DFT-PBEsol gives the (110) surface of NaAlSe2 (space group I-42d) (11.7-Å-thick slab) an EA of 2.99 eV.
BEEF-vdW predicts that an ultrathin sheet of Zr2VSe6 (space group R-3) (1 ML) has a DOS within ~0.2 eV of EF of 0.559 states/eV per atom, a degree of spin polarisation around EF of 86.43 % and a highest spin moment of any atom of 1.269 Bohr magnetons.
WC predicts that neutral interstitial Ga in Sr5InGa5 (space group P-6m2) (relative to the pure elements, supercell of 33 atoms) (remark: doubtful: it includes the strain energy of another functional's geometry) has a formation energy of 0.81 eV.
DFT-r2SCAN gives In substituting for Ge (site 4 of 4) in Ge4C (space group P-1) (1 in 24) a substitution energy of 1.02 eV.
PET-OMat-S (machine-learned potential) predicts that CaIrNiP2 (space group I-4m2) has an enthalpy of formation of -0.78 eV atom⁻¹.
rev-vdW-DF2 predicts that Ti at the Nb position (next to 2 Au and 12 Nb) in Nb3Au2 (space group I4/mmm) (sublattice concentration 1/15) (remark: doubtful: it includes the strain energy of another functional's geometry) has a substitution energy of 0.12 eV.
GFN1-xTB (tight binding) predicts that Sb substituting for Se in TiPt2S5Se (space group P3m1) (1 in 4) (remark: doubtful: it relaxed to a cell whose proportions differ from the given one's by over 8%) has a calculated energy gap between occupied and unoccupied states of 0.000 eV.
SevenNet-l3i5 (machine-learned potential) gives SrSnS2 (space group Pmn21) an enthalpy of formation of -1.26 eV atom⁻¹.
r2SCAN+D3(BJ)+SOC gives the (110) surface of SrCaAuAl (space group Amm2) (7.8-Å-thick slab) a DOS within ~0.2 eV of EF of 0.691 states/eV per atom.
MACE-MPA-0 (machine-learned potential) gives a neutral Ni vacancy in RhNiAuIn (space group F-43m) (32-atom cell, from the pure elements) a formation energy of 0.07 eV.
r2SCAN+D3(BJ)+SOC predicts that the (110) surface of AgCu2Al (space group P4mm) (6.5-Å-thick slab) (remark: doubtful: it includes the strain energy of another functional's geometry) has an E_surf of 1.63 J/m^2.
mBEEF gives ZrIrSi (space group Pnma) an enthalpy of formation of -1.15 eV atom⁻¹.
SCAN+rVV10 predicts that Ti2WRu6Al3 (space group P-3m1) has a DOS within ~0.4 eV of EF of 0.487 states/eV per atom.
DFT-PBEsol gives a neutral Si-on-Ge antisite (site 1 of 4) in Sn7Ge4Si (space group P3m1) (36-atom cell) a DOS within ~0.4 eV of EF of 0.140 states/eV per atom.
EAM (force field) gives the (100) surface of TiMoCu (space group P4/nmm) (7.8-Å-thick slab) an E_surf of 1.95 J/m^2.
DFT-HSE06 gives H at the O position (1-fold site) in α-divanadium pentoxide (H doping level: 5%) (remark: doubtful) a calculated max. energy gap near EF of 2.021 eV. As measured, undoped V2O5 (Pmmn) has an optical gap of 2.31 eV (powder, diffuse reflectance).
DFT-r2SCAN gives the (100) surface of Sc2In3GaN6 (space group C2/m) (9.6-Å-thick slab) an E_surf of 1.95 J/m^2.
HISS+SOC predicts that the (100) surface of ordered InP0.6Sb0.4 (space group C2) (14.5-Å-thick slab) has an EA of 3.24 eV.
HISS predicts that the (110) surface of Ag3CuAl3 (space group I4mm) (6.3-Å-thick slab) (remark: doubtful) has a DOS within ~0.2 eV of EF of 0.267 states/eV per atom.
HISS predicts that the (100) surface of CoPt2 (space group I4/mmm) (6.7-Å-thick slab) (remark: doubtful: it includes the strain energy of another functional's geometry) has an E_surf of 2.04 J/m^2.
rVV10 predicts that a neutral Zr-on-Hf antisite defect (site 3 of 4) in ordered Hf0.8Zr0.2S0.2Se1.8 (space group P3m1) (relative to the pure elements, supercell of 45 atoms) has a formation energy of -0.11 eV.
DFT-r2SCAN predicts that As substituting for O (next to 1 Ti and 2 V) in TiVO4 (space group I41md) (1 in 24) has a DOS within ~0.4 eV of EF of 0.217 states/eV per atom, a degree of spin polarisation around EF of 98.99 %, a net μ_spin per cell of 9 Bohr magnetons and a highest spin moment of any atom of 1.470 Bohr magnetons.
PBE0+SOC predicts that a neutral Hf monovacancy (site 1 of 4) in ordered HfS0.25Se0.75Te (space group Pm) (24 atoms per supercell) has a calculated max. energy gap near EF of 0.704 eV and a calculated energy gap between occupied and unoccupied states of 0.704 eV.
DFT-PBEsol predicts that Pb at the Bi position in CsBiO2 (space group C2/c) (sublattice concentration 1/8) has a net μ_spin per cell of 1 Bohr magnetons and a highest spin moment of any atom of 0.168 Bohr magnetons.